Calculated properties

Ni5Cu3 in Cmmm; PBEsol+SOC; net magnetization: 0.23 μ_B/atom
Pt10PbSi in No. 47; PET-MAD-S 1.6 (machine-learned potential); frequency of the lowest Γ-point optical mode (negative values denote imaginary frequencies): -85.39 cm^-1
La3TiSb5 in No. 193, [11-20] axis strained by -3%, remaining dimensions unchanged; DFT (PBEsol) (remark: doubtful); mean density of states in a window of roughly ±0.4 eV centred on EF: 0.444 states/eV per atom; E_strain: 9.553 meV/atom
VFeNi2 in No. 123; PET-OMat-S (machine-learned potential); mean atomic volume: 11.3 Å3/atom
In5B2P5As2 in No. 44; GFN1-xTB (tight binding); mean atomic volume: 22.3 Å3/atom
Sr2TeCl2 in No. 166; vdW-DF-cx; mean atomic volume: 32.2 Å3/atom
TaPt6Ga in No. 123; PET-MAD-S 1.6 (machine-learned potential); elastic stiffness constant C44: 93.32 GPa; isotropic Poisson ratio (VRH): 0.310; longitudinal sound speed in the polycrystalline material: 4.017 km s⁻¹; shear sound speed (polycrystalline): 2.107 km s⁻¹; θD^el: 282.3 K
Na3VTe4 in No. 160, under 3 GPa; DFT (PBEsol); calculated bandgap energy: 0.00 eV
KLi2IrH6 in P-3m1; SevenNet-0 (machine-learned potential); isotropic shear modulus μ (Hill approximation): 8.56 GPa; E_VRH: 22.39 GPa; elastic stiffness constant C11: 43.60 GPa; elastic stiffness constant C12: 14.67 GPa; elastic stiffness constant C13: 1.56 GPa; elastic stiffness constant C33: 51.94 GPa
Cd4Sn3Se2Te5 in No. 160; DFT-LDA (remark: doubtful: it includes the strain energy of another functional's geometry); formation energy: -0.31 eV per atom
CoAuCu3In in No. 156, fixed PdAuCu3In cell; HSE06 hybrid DFT; mean density of states in a window of roughly ±0.2 eV centred on EF: 0.282 states/eV per atom; spin polarization ratio near the Fermi energy: -11.87 %; highest spin magnetic moment among all atomic sites: 2.025 μB
BaLa2ZnS5 in No. 140; vdW-DF-C09 (remark: doubtful: it includes the strain energy of another functional's geometry); formation energy: -2.16 eV per atom
carbon ditelluride in No. 136; HSE06+D3; cell parameter a: 7.080 Å; unit-cell edge length c: 4.830 Å; crystal density: 3.666 g cm⁻³; mean NN distance: 1.896 Å; shortest bond length from Te to its first coordination sphere: 1.896 Å; distance from Te to its farthest first-shell neighbor: 1.896 Å
Na2Li2MgZnTe4 in No. 8, +2.4% uniaxial deformation along [010]; r2SCAN meta-GGA; effective mass of electrons: 0.20 m_0
C12O12Ru4S4 in No. 217, under 3 GPa; optB88-vdW; effective mass of electrons: 2.65 m_0
FeGa2 in No. 70; r2SCAN+rVV10; calculated bandgap energy: 0.28 eV
Nb4Mo in No. 87; PET-OMat-S (machine-learned potential); elastic stiffness constant C44: 11.27 GPa; isotropic Poisson ratio (VRH): 0.439; longitudinal sound speed in the polycrystalline material: 4.959 km s⁻¹; shear sound speed (polycrystalline): 1.638 km s⁻¹; θD^el: 212.8 K
Na2ScSbSe2S2 in No. 10; DFT-LDA (remark: doubtful: it includes the strain energy of another functional's geometry); formation energy: -1.30 eV per atom
Ca3FeN3 in No. 63; SCAN+rVV10; highest spin magnetic moment among all atomic sites: 2.266 μB
uranium trisilicide in No. 221; r2SCAN meta-GGA; cell parameter a: 4.007 Å; crystal density: 8.318 g cm⁻³; mean NN distance: 2.833 Å; shortest bond length from U to its first coordination sphere: 2.833 Å; distance from U to its farthest first-shell neighbor: 2.833 Å [lab value: a = 4.035 Å (X-ray diffraction), density = 8.15 g/cm³ (L12 type, X-ray)]
CdHgSTe in No. 156; Stillinger-Weber (force field); frequency of the lowest Γ-point optical mode (negative values denote imaginary frequencies): 60.08 cm^-1
Ti5Al in No. 65, ε_biax = +1.6% in the (001) plane; WC (remark: doubtful: the average over energy may be far from the value at the Fermi level itself, and can even change the other way); mean density of states in a window of roughly ±0.2 eV centred on EF: 1.326 states/eV per atom
LaCmBr3Cl3 in P-6, +1.5% uniaxial strain along [11-20]; r2SCAN50; highest spin magnetic moment among all atomic sites: 6.655 μB
MgCdHg2Se4 in Pmm2; MACE-MPA-0 (machine-learned potential); relative energy vs. I-42m ordering: -0.926 meV/atom
Pd6Ag2B in No. 225; DFT (PBEsol); frequency of the lowest Γ-point optical mode (negative values denote imaginary frequencies): 68.45 cm^-1
scheelite zirconium germanate, ε_biax = -0.5% in the (001) plane; TM (remark: doubtful); directional harmonic mean hole mass ⟨1/mh*⟩⁻¹: 1.471 m_0
PbFI, sheet, +2% uniaxial strain in its plane, at right angles to a shortest lattice vector; r2SCAN meta-GGA (remark: without LO-TO splitting); highest Γ-point phonon frequency: 329 cm^-1
CuAg4 in No. 71; HSE06 hybrid DFT; mean atomic volume: 16.7 Å3/atom
Tl2TaCl2Br4 in No. 12; N12 (remark: doubtful: it includes the strain energy of another functional's geometry); formation energy: -0.91 eV per atom
KLiTlAs in No. 160; PET-OMAD-S (machine-learned potential) (remark: without LO-TO splitting); highest Γ-point phonon frequency: 380 cm^-1
BeCu2PbTe4 in No. 42; SevenNet-0 (machine-learned potential); relative energy vs. I-4 ordering: -1.389 meV/atom
LiMnAu2 in No. 225, ↑↑↓↓; r2SCAN meta-GGA (remark: doubtful); relative total energy (ferromagnetic start = 0): 19.48 meV per Mn atom